DFT results

TlTaS3 [Pnma]
functional: HSE06+D3
volume per atom: 22 Å^3/atom
experiment: volume = 22.97 Å³/atom (diffraction)

rock-salt cerium monosulfide
functional: DFT (r2SCAN)
volume per atom: 24 Å^3/atom
experiment: volume = 24.11 Å³/atom (diffraction)

Heusler Co2FeGe [Fm-3m]
functional: RPBE
volume per atom: 12 Å^3/atom

rock-salt lithium chloride [Fm-3m, #225]
functional: HSE06+D3
volume per atom: 16 Å^3/atom
experiment: volume = 17.00 Å³/atom (diffraction)

B2 PdAl [Pm-3m, #221]
functional: r²SCAN+D4
volume per atom: 14 Å^3/atom

zirconium(IV) chloride (ZrCl4) [P2/c, #13]
functional: BLYP
remark: it relaxed far from the starting structure
volume per atom: 88 Å^3/atom
experiment: volume = 27.82 Å³/atom (diffraction)

lithium zinc nitride (LiZnN) [F-43m, #216]
functional: BLYP
volume per atom: 10 Å^3/atom
experiment: volume = 9.67 Å³/atom (diffraction)

tetragonal bismuthyl iodide
functional: rev-vdW-DF2
volume per atom: 25 Å^3/atom
experiment: volume = 24.16 Å³/atom (diffraction)

delta′-LiAl3
functional: optB88-vdW
volume per atom: 16 Å^3/atom

dipotassium disilicate (K2Si2O5) [Cc, #9]
functional: BLYP
remark: it relaxed far from the starting structure
volume per atom: 17 Å^3/atom
experiment: volume = 15.15 Å³/atom (150 K, diffraction)

Ba6Ge25 [P4132]
functional: RPBE
volume per atom: 27 Å^3/atom

Ca5(BO3)3F [Cm, #8]
functional: r²SCAN+rVV10
volume per atom: 12 Å^3/atom
experiment: volume = 12.59 Å³/atom (diffraction)